InAgTi2O6 (space group I-42m) was studied in revTPSS (remark: doubtful: it includes the strain energy of another functional's geometry), where its formation energy equals -2.1 eV/atom.
Within optB86b-vdW, PdNiSi4 (space group R-3m) (remark: doubtful: it includes the strain energy of another functional's geometry) is found to have a formation energy of -0.2 eV/atom.
Within optB88-vdW, TaNb₅As₆ (space group P6̄m2, hexagonal) (remark: doubtful: it includes the strain energy of another functional's geometry) is found to have a formation energy of -0.6 eV/atom.
Within rVV10, SrGa₂Al₂ (space group C2/m, monoclinic) (remark: doubtful: it includes the strain energy of another functional's geometry) is found to have a formation energy of -0.3 eV/atom.
Within PET-OMAD-S (machine-learned potential), TaWN₂ (space group P6̄m2, hexagonal) is found to have a formation energy of -0.8 eV/atom.
Cu₂InScO₄ (space group C2/m, monoclinic) was studied in GGA-PBE, where its formation energy equals -1.7 eV/atom.
Within SevenNet-l3i5 (machine-learned potential), YTaO₄ (yttrium tantalate) (space group P4/nbm, tetragonal) is found to have a formation energy of -3.2 eV/atom. In experiments on YTaO4 (M' monoclinic, P2/c), the formation enthalpy is -2067 kJ/mol, or -3.571 eV/atom (powder, 298 K, oxide melt solution calorimetry with literature oxide enthalpies).
Within r²SCAN+rVV10, Al₆Se₅S (space group Cm, monoclinic) (remark: doubtful: it includes the strain energy of another functional's geometry) is found to have a formation energy of -0.9 eV/atom.
WMo₂N₃ (space group P3̄m1, trigonal) was studied in optB88-vdW (remark: doubtful: it includes the strain energy of another functional's geometry), where its formation energy equals -0.7 eV/atom.
Re₂CoSi (space group F4̄3m, cubic) was studied in r2SCAN meta-GGA (remark: doubtful: it includes the strain energy of another functional's geometry), where its formation energy equals 0.0 eV/atom.
Sm₂VW₃ (space group P6₃/mmc, hexagonal) was studied in GGA-PBE, where its formation energy equals 0.3 eV/atom.
Within GGA-PBEsol, WCoGe (space group P3112) is found to have a formation energy of 0.2 eV/atom.